Computed values

compound & space group & system & method & remark & result & experiment \\
\hline
trigonal AlSiCN & P3m1 & -3% (11$\bar{2}$0) biaxial strain & hybrid DFT (HSE06) & - & calculated band gap 4.2 eV & - \\
Zr2VSi2 & P4/mbm & - & vdW-DF-cx & doubtful: it includes the strain energy of another functional's geometry & E$_{f}$ -0.8 eV/atom & - \\
tetragonal Ca$_{4}$BiTe$_{2}$Br & I4/mmm & - & hybrid DFT (HSE06) & - & a 6.344 Å; length of lattice vector c 12.89 Å; theoretical density 4.508 g/cm^3; average distance from each atom to its closest neighbor 3.146 Å; smallest first-neighbour distance of bromine 3.172 Å; longest Br bond length in the first coordination shell 3.347 Å & - \\
Sc4Ag4Al3Ga & Imm2 & - & hybrid DFT (HSE06) & - & V/N 19 Å3/atom & - \\
orthorhombic YZn$_{2}$AlSi & Imm2 & - & hybrid DFT (HSE06) & - & V/N 18 Å3/atom & - \\
Co2In2Ge & P-3m1 & - & SevenNet-0 (machine-learned potential) & - & G$_{VRH}$ 19.84 GPa; Hill Young's modulus E$_{H}$ 56.24 GPa; single-crystal elastic constant C11 130.7 GPa; single-crystal elastic constant C12 108.3 GPa; single-crystal elastic constant C13 95.45 GPa; single-crystal elastic constant C33 156.9 GPa & - \\
tetragonal Zr$_{4}$TiZn & P4/mmm & - & r2SCAN+SOC & - & E$_{f}$ -0.1 eV/atom & - \\
trigonal TaWMo$_{2}$N$_{4}$ & P$\bar{3}$m1 & - & vdW-DF2 & - & mean density of states in a window of roughly ±0.2 eV centred on E$_{F}$ 0.344 states/eV per atom & - \\
rhombohedral LaLiSTe & R$\bar{3}$m & +1.5% (10$\bar{1}$0) biaxial strain & hybrid DFT (HSE06) & without LO-TO splitting & highest phonon wavenumber at q = 0 (without LO–TO splitting) 304 cm-1 & - \\
CaSn2Se3 & Immm & +0.75% shear strain between [001] and [010] & SG4 & - & calculated lowest direct band-gap energy E$_{dir}$ 0.589 eV & - \\
ZrNiCuAl & P63mc & - & PET-OMat-S (machine-learned potential) & - & G$_{VRH}$ 60.76 GPa; Hill Young's modulus E$_{H}$ 158.4 GPa; single-crystal elastic constant C11 220.2 GPa; single-crystal elastic constant C12 101.3 GPa; single-crystal elastic constant C13 85.57 GPa; single-crystal elastic constant C33 224.1 GPa & - \\
hexagonal Mg$_{3}$N$_{2}$ & P6$_{3}$/mmc & (0001) biaxial strain, ε$_{∥}$ = -2.25%, ε$_{⊥}$ = 0 & DFT (r2SCAN) & - & calculated lowest direct band-gap energy E$_{dir}$ 2.094 eV & unstrained Mg3N2 (Ia-3): band gap = 2.8 eV \\
monoclinic PbSnSSe & P2/m & -0.5% [100] uniaxial strain & DFT (r2SCAN) & - & energy relative to the unstrained structure 0.100 meV/atom; uniaxial stress (+ tensile, − compressive) -0.240 GPa & - \\
monoclinic In$_{3}$GaP$_{2}$As$_{2}$ & Cm & - & DFT (LDA) & - & calculated band gap 0.0 eV & - \\
trigonal Sr$_{3}$Ga$_{3}$Ge$_{2}$SbO$_{14}$ & P321 & - & GW (G₀W₀@r2SCAN) & - & calculated lowest direct band-gap energy E$_{dir}$ 5.712 eV & - \\
rhombohedral Zr$_{3}$BN & R$\bar{3}$ & - & DFT (PBEsol) & without LO-TO splitting & highest phonon wavenumber at q = 0 (without LO–TO splitting) 579 cm-1 & - \\